r2SCAN meta-GGA gives CsCuHgS₂ (space group Cm) a net magnetization of 0.0 μB per atom. r²SCAN+U gives LiCoO2 (space group I-42d) a net magnetization of 0.0 μB per atom. r²SCAN+rVV10 predicts that K₄CrSe₂Cl₃ (space group P6₃/mmc) (remark: the magnetic order is undecided) has a net magnetization of 0.3 μB per atom. r²SCAN+U gives VPoCl₆ (space group R3) a net magnetization of 0.0 μB per atom. GGA-PBE gives YIrSi (space group P2₁3) a net magnetization of 0.0 μB per atom. r²SCANh gives Sb2Se3 (space group P-3m1) a net magnetization of 0.0 μB per atom. r2SCAN meta-GGA gives TiZn₃Ga₂ (space group P4/mmm) a net magnetization of 0.0 μB per atom. r2SCAN meta-GGA predicts that ReSiO₄ (space group I4₁md) has a net magnetization of 0.0 μB per atom. r2SCAN meta-GGA gives NiGa₂ (space group Fm3̄m) a net magnetization of 0.0 μB per atom. In the lab, MnFe2O4 (spinel, Fd-3m) shows a saturation moment per atom of 0.643 μB (powder, 4.2 K, at 10 kOe, quenched from 1300 C, slight excess oxygen). r²SCAN+U predicts that manganous ferrite (space group I4̄2m) (remark: the magnetic order is undecided) has a net magnetization of 0.0 μB per atom. r2SCAN meta-GGA gives Cu(OH)F (space group P212121) a net magnetization of 0.0 μB per atom. r2SCAN meta-GGA predicts that RbAuSe₃ (space group C2/c) has a net magnetization of 0.0 μB per atom. r2SCAN meta-GGA predicts that Th2IrN2 (space group I4/mmm) has a net magnetization of 0.2 μB per atom. r2SCAN meta-GGA predicts that HgZnF₄ (space group Cmmm) has a net magnetization of 0.0 μB per atom. r2SCAN meta-GGA gives ZnAl₂HfN₄ (space group P6₃mc) a net magnetization of 0.0 μB per atom. r2SCAN meta-GGA gives SrCu₂S₂ (space group C2/m) a net magnetization of 0.0 μB per atom. r2SCAN meta-GGA predicts that Co₃InSn₂ (space group P6/mmm) has a net magnetization of 0.0 μB per atom. r2SCAN meta-GGA predicts that SrPrNiO4 (space group Cmmm) (remark: 4f moments left out) has a net magnetization of 0.0 μB per atom. r²SCAN+rVV10 gives PbYCl₅ (space group Cc) a net magnetization of 0.0 μB per atom. r2SCAN meta-GGA predicts that Sr2As2O3Se2 (space group C2) has a net magnetization of 0.0 μB per atom. r2SCAN meta-GGA gives Sc4N2S3 (space group C2/c) a net magnetization of 0.0 μB per atom. r²SCAN+U+rVV10 predicts that CoMoI5 (space group C2/m) has a net magnetization of 0.0 μB per atom. r2SCAN meta-GGA gives manganese metagermanate (space group Im3̄) (remark: the magnetic order is undecided) a net magnetization of 0.5 μB per atom. Experiment gives LiCuVO4 (Imma) a saturation moment per atom of 0.1643 μB (single crystal, in a saturating field, along c, 1.3 K, pulsed-field magnetisation). r²SCAN+U predicts that orthorhombic lithium copper vanadate has a net magnetization of 0.0 μB per atom. r2SCAN meta-GGA predicts that Li₃Ga₄ (space group P4̄m2) has a net magnetization of 0.0 μB per atom. r2SCAN meta-GGA predicts that Au3Zn (space group Pmmn) has a net magnetization of 0.0 μB per atom. HSE06 hybrid DFT predicts that Fe₂VO₅ (space group C2/c) has a net magnetization of 0.0 μB per atom. HSEsol gives Cu2MgSe2 (space group P-3m1) a net magnetization of 0.0 μB per atom. PBE0 gives Na₂LiAlF₆ (space group P2₁/c) a net magnetization of 0.0 μB per atom. r2SCAN meta-GGA gives CsCdBS₃ (space group Aem2) a net magnetization of 0.0 μB per atom. r2SCAN meta-GGA predicts that RbCuWS₄ (space group I4̄) has a net magnetization of 0.0 μB per atom. r²SCAN+rVV10 predicts that cubic TiSnO₃ has a net magnetization of 0.0 μB per atom.